Task: estimate the r2SCAN result for BiTa3K4O12 (Im-3m, No. 229).
Answer: computed maximum bandgap in the neighbourhood of the Fermi energy 1.287 eV and computed occupied-unoccupied gap 1.287 eV

Task: estimate the HSE06 result for Re substituting for Sr in cubic SrTiO3 (Pm-3m) (1 in 8) (remark: doubtful: the cell's symmetry or starting geometry may have kept it from a lower structure).
Answer: computed maximum bandgap in the neighbourhood of the Fermi energy 2.313 eV, computed occupied-unoccupied gap 2.313 eV, net μ_spin per cell 5 Bohr magnetons and largest on-site spin moment 4.135 Bohr magnetons
As measured, undoped SrTiO3 (Pm-3m) has a band gap of 3.2 eV (powder, photoelectrochemical photocurrent spectrum).

Q: What does r²SCAN+D3(BJ)-ATM give for nitrogen at the oxygen position (next to 2 Ca and 4 Sr) in ordered Sr0.5Ca0.5O (P4/mmm, No. 123) (1 in 16)?
A: The computed maximum bandgap in the neighbourhood of the Fermi energy is 2.534 eV and the computed occupied-unoccupied gap is 0.000 eV.

Q: What does HSE06 give for phosphorus at the carbon position in LaCO (C2/m, No. 12) (1 in 8)?
A: The computed maximum bandgap in the neighbourhood of the Fermi energy is 1.877 eV, the computed occupied-unoccupied gap is 0.997 eV, the net μ_spin per cell is 1 Bohr magnetons and the largest on-site spin moment is 0.216 Bohr magnetons.